VZn7 [Fm-3m, cubic], point defect Cr_V, 1 in 4 by HSE (remark: doubtful: the run may have ended in a false, metastable or unconverged electronic or spin state) => electronic density of states near the Fermi level (within about 0.4 eV) 0.263 states/eV per atom, spin polarisation near the Fermi level -7.23 %, total spin moment per cell 3.559 Bohr magnetons
(100)-oriented NbPd surface [C2/m, monoclinic], 18.1 Å film by MS1 => theoretical band gap 0.00 eV
Co2Ni2Ru3 [R-3m, rhombohedral] by MACE-MPA-0 (machine-learned potential) => bulk modulus B_0 245 GPa
CuLa2Ni4Pd5 [Cmmm, orthorhombic] by GGA-PBEsol (remark: doubtful: the cell and its end members may not have kept one structure) => excess enthalpy over a mechanical mixture of P6/mmm LaPd3Ni2 and P6/mmm LaCu3Ni2 -10.98 meV per atom
CoGaMn2 [F-43m, cubic], point defect Pd_Co, 1 in 8 by r²SCAN+rVV10 => electronic density of states near the Fermi level (within about 0.4 eV) 0.344 states/eV per atom, spin polarisation near the Fermi level 15.32 %, total spin moment per cell 65.01 Bohr magnetons, max. atomic spin moment m_s 3.753 Bohr magnetons
CoNi2Al2 [R-3m] by MACE-MPA-0 (machine-learned potential) => elastic modulus C44 63.98 GPa, ν_H 0.313, longitudinal acoustic velocity (polycrystalline average) 6.160 km/s, shear sound speed (polycrystalline) 3.211 km/s, Debye temperature Θ_D from the average sound velocity 466.1 K
Ni5V3 [Pbam, orthorhombic], point defect Zr_V (next to 8 Ni and 4 V), 1 in 12 by BEEF-vdW => electronic density of states near the Fermi level (within about 0.4 eV) 1.105 states/eV per atom
FeGa [R-3m, rhombohedral], point defect Si_Fe (site 1 of 3), 1 in 13 by r²SCAN => a 12.54 Å, lattice parameter c 7.578 Å, mean dopant–neighbour distance over the 12 closest atoms 2.531 Å, ΔV/V (per-atom volumes) -0.439 %
NbNi7 [P-6m2], Cu substituting for Ni (site 3 of 3), 1 in 21 by r²SCAN => electronic density of states near the Fermi level (within about 0.4 eV) 1.245 states/eV per atom
Pb5S2SeTe2 [C2/m], (010) surface, 4.4 Å film by PET-OMAD-S (machine-learned potential) => surface formation energy 0.25 J m-2
(100)-oriented Mg2PtSiSr surface [I4mm, tetragonal], 4.4 Å film by r²SCAN+D3(BJ) => surface formation energy 1.16 J m-2
(100)-oriented LaO2TeY surface [I4mm, tetragonal], 6.0 Å film by HSE (remark: doubtful) => workfunction 3.31 eV
As2Cu2U [P-3m1, trigonal], neutral point defect As_Cu, 30-atom cell, from the pure elements by GGA-PBEsol => formation enthalpy 1.53 eV
Hf3TiBi2P2 [P3m1], (11-20) surface, 9.4 Å film by GGA-PBEsol => workfunction 4.11 eV
(010)-oriented AlY2 surface [Pnma, orthorhombic], 10.1 Å film by HSE => workfunction 3.56 eV
Al2HfPd3 [P-3m1, trigonal] by HSE => electronic density of states near the Fermi level (within about 0.4 eV) 0.351 states/eV per atom
(110)-oriented BiFO3S surface [P21/m, monoclinic], 7.6 Å film by HSE => electron affinity (EA) 2.53 eV
AlAuTi [P-6m2, hexagonal] by EAM (force field) (remark: doubtful: it relaxed to a cell whose proportions differ from the given one's by over 8%) => arithmetic mean of the Voigt and Reuss shear moduli 22.94 GPa, Young's modulus (Voigt–Reuss–Hill average) 63.97 GPa, elastic modulus C11 144.1 GPa, elastic modulus C12 87.43 GPa, elastic modulus C13 65.27 GPa, elastic modulus C33 183.1 GPa
(110)-oriented In4La3Mg2 surface [C2/m, monoclinic], 9.0 Å film by r²SCAN+SOC => workfunction 3.17 eV
AlGaS4Sr [P4/nbm, tetragonal], point defect Hg_Al, 1 in 4 by r²SCAN+rVV10 => energy of substitution 4.70 eV
Au4Ga3La [P4/mmm, tetragonal], point defect Al_Ga (5-fold site), 1 in 12 by HSE => electronic density of states near the Fermi level (within about 0.4 eV) 0.372 states/eV per atom
MgNi2Sc3 [P4/mmm, tetragonal], point defect Ca_Mg, 11.1% Ca by r²SCAN+rVV10 => electronic density of states near the Fermi level (within about 0.4 eV) 0.696 states/eV per atom
(101)-oriented Al2Se4Zn surface [I-42m, tetragonal], 14.6 Å film by DFT-LDA => theoretical band gap 1.86 eV [measured: bulk Al2Se4Zn (I-4): band gap 3.52 eV (13 K, optical energy gap)]
(0001)-oriented Co2NiV surface [R-3m, rhombohedral], 12.0 Å film by r²SCAN (remark: doubtful) => workfunction 5.06 eV